When CuMgSb (F-43m) is measured, the volume is 19.55 Å³/atom (diffraction). r²SCAN+rVV10 predicts that orthorhombic CuMgSb (No. 62) (treated as non-magnetic) has a volume of 19.3 Å³ per atom. GGA-PBEsol predicts that Sc3Rh3SiP2 (P-62m) has a density of 6.61 g/cm³ and a states at Fermi level of 0.55 per eV per atom. r²SCAN predicts that trigonal NaS₅ScZn₃ (No. 164) has a density of 3.55 g/cm³, an energy above competing phases of 17 meV/atom and a cohesive energy of 3.81 eV/atom. HSE gives Pb2SeBr2 (P-3m1) a computed band gap of 2.00 eV. rev-vdW-DF2 predicts that monoclinic Br₄HfI₂Zr₂ (No. 8) has a volume of 26.8 Å³ per atom. r²SCAN predicts that hexagonal KSe (No. 176) has a width of the clear window above the lowest plasmon of 1.74 eV, a width of the hyperbolic range of photon energy of 1.38 eV, a chroma C* of 9, a lightness L* of 34, a redness a* of -1 and a yellowness b* of -9. r²SCAN+U predicts that orthorhombic CoF₃Na (No. 63) has a density of 4.05 g/cm³ and an energy above competing phases of 15 meV/atom. r²SCAN+rVV10 predicts that monoclinic HIOZn (No. 9) has a net magnetic moment of 0.00 μB per atom. r²SCAN gives tetragonal Ge₄PtS₄ (No. 82) a density of 4.76 g/cm³, an energy above competing phases of 224 meV/atom and a cohesive energy of 3.87 eV/atom. r²SCAN+rVV10 gives triclinic Cl₆OSW (No. 1) a net magnetic moment of 0.00 μB per atom. r²SCAN+rVV10 gives monoclinic BiKS₂ (No. 15) a density of 4.48 g/cm³, an energy above competing phases of 52 meV/atom and a cohesive energy of 3.31 eV/atom. HSE gives monoclinic Ge₂PdS₂Se₂ (No. 10) a computed least direct gap of 2.04 eV.